Computed values

According to PET-OMAD-S+D3(BJ) (machine-learned potential), WMoS<sub>2</sub>Te<sub>2</sub> (#187) (uniaxial [0001] strain of +0.5%) (remark: without LO-TO splitting) has a highest phonon wavenumber at q = 0 (without LO–TO splitting) of 426 1/cm. According to LDA, Al<sub>4</sub>P<sub>2</sub>AsSb (#25) ((010) biaxial strain, ε = -3%) (remark: without LO-TO splitting) has a highest phonon wavenumber at q = 0 (without LO–TO splitting) of 439 1/cm. According to PET-OMat-S (machine-learned potential), D022 TiAl3 (I4/mmm) (-2.4% uniaxial strain along [110]) (remark: without LO-TO splitting) has a highest phonon wavenumber at q = 0 (without LO–TO splitting) of 379 1/cm. At the PBEsol level, GaAlAs<sub>2</sub> (#156) (remark: without LO-TO splitting) shows a highest phonon wavenumber at q = 0 (without LO–TO splitting) of 367 1/cm. Experiment gives unstrained GeTe (rhombohedral, R3m) a highest zone-centre phonon of 122 cm⁻¹ (A1 mode, Raman). At the PBEsol level, alpha-GeTe ((11-20) biaxial strain, ε = +1.6%) (remark: without LO-TO splitting) shows a highest phonon wavenumber at q = 0 (without LO–TO splitting) of 130 1/cm. Measurements on Si0.5Ge0.5 (diamond-type random alloy, Fd-3m) find a highest zone-centre phonon of 490 cm⁻¹ (film, 300 K, Raman scattering). At the PBE level, SiGe (#156) (+1.6% biaxial (0001) strain at constant perpendicular cell length) (remark: without LO-TO splitting) shows a highest phonon wavenumber at q = 0 (without LO–TO splitting) of 453 1/cm. At the PET-OMat-S (machine-learned potential) level, a two-dimensional crystal of GeSe (biaxial in-plane strain ε = +3%) (remark: without LO-TO splitting) shows a highest phonon wavenumber at q = 0 (without LO–TO splitting) of 237 1/cm. At the PET-OMAD-S (machine-learned potential) level, Al<sub>7</sub>As<sub>6</sub>Sb (#160) (remark: without LO-TO splitting) shows a highest phonon wavenumber at q = 0 (without LO–TO splitting) of 375 1/cm. According to PET-MAD-S 1.6 (machine-learned potential), Ag<sub>2</sub>GaAlTe<sub>4</sub> (#82) (remark: without LO-TO splitting) has a highest phonon wavenumber at q = 0 (without LO–TO splitting) of 294 1/cm. At the PET-MAD-S 1.6 (machine-learned potential) level, NbSi2C3 (P3m1) (remark: without LO-TO splitting) shows a highest phonon wavenumber at q = 0 (without LO–TO splitting) of 856 1/cm. According to PBE, CeOSe (#216) (remark: without LO-TO splitting) has a highest phonon wavenumber at q = 0 (without LO–TO splitting) of 204 1/cm. As measured, GaSe (P63/mmc) has a highest zone-centre phonon of 306.4 cm⁻¹ (hexagonal layered (beta), single crystal, Raman scattering). According to LDA, 2H beta-GaSe (remark: without LO-TO splitting) has a highest phonon wavenumber at q = 0 (without LO–TO splitting) of 313 1/cm. At the r²SCAN+rVV10 level, ZrHf2SSe5 (P3m1) (-0.5% uniaxial strain along [0001]) (remark: without LO-TO splitting) shows a highest phonon wavenumber at q = 0 (without LO–TO splitting) of 303 1/cm. According to PBEsol, WRh (P-6m2) (remark: without LO-TO splitting) has a highest phonon wavenumber at q = 0 (without LO–TO splitting) of 184 1/cm. At the PBEsol level, InGaO<sub>3</sub> II (at 3 GPa) (remark: without LO-TO splitting) shows a highest phonon wavenumber at q = 0 (without LO–TO splitting) of 665 1/cm. At the PET-OMat-S (machine-learned potential) level, Lu<sub>2</sub>CuGa<sub>8</sub> (#123) (remark: without LO-TO splitting) shows a highest phonon wavenumber at q = 0 (without LO–TO splitting) of 209 1/cm. At the PBE+D3(BJ) level, Ga4TeSeS2 (P3m1) (remark: without LO-TO splitting) shows a highest phonon wavenumber at q = 0 (without LO–TO splitting) of 320 1/cm. At the PET-OMat-S (machine-learned potential) level, B2 TiFe ((001) biaxial strain, ε = +2.4%) (remark: without LO-TO splitting) shows a highest phonon wavenumber at q = 0 (without LO–TO splitting) of 216 1/cm. At the SevenNet-l3i5+D3(BJ) (machine-learned potential) level, MgSn<sub>3</sub>O<sub>4</sub> (#8) (uniaxial [001] strain of +1.2%) (remark: doubtful: it relaxed to a cell whose proportions differ from the given one's by over 8%; without LO-TO splitting) shows a highest phonon wavenumber at q = 0 (without LO–TO splitting) of 473 1/cm. According to PBEsol, AgCu<sub>2</sub>Ga (#123) (remark: without LO-TO splitting) has a highest phonon wavenumber at q = 0 (without LO–TO splitting) of 199 1/cm. At the PBE+D3(BJ) level, WMoS<sub>4</sub> (#187) (+2% biaxial (0001) strain at constant perpendicular cell length) (remark: without LO-TO splitting) shows a highest phonon wavenumber at q = 0 (without LO–TO splitting) of 458 1/cm. According to SevenNet-0 (machine-learned potential), Fe<sub>7</sub>Pt<sub>8</sub>Mn (#65) (remark: without LO-TO splitting) has a highest phonon wavenumber at q = 0 (without LO–TO splitting) of 241 1/cm. At the PBE+D3(BJ) level, W3MoS8 (P-6m2) (-4.5% biaxial strain in the (0001) plane) (remark: without LO-TO splitting) shows a highest phonon wavenumber at q = 0 (without LO–TO splitting) of 483 1/cm. At the PBEsol level, HfZrN<sub>2</sub> (#123) (+3% biaxial (001) strain at constant perpendicular cell length) (remark: without LO-TO splitting) shows a highest phonon wavenumber at q = 0 (without LO–TO splitting) of 505 1/cm.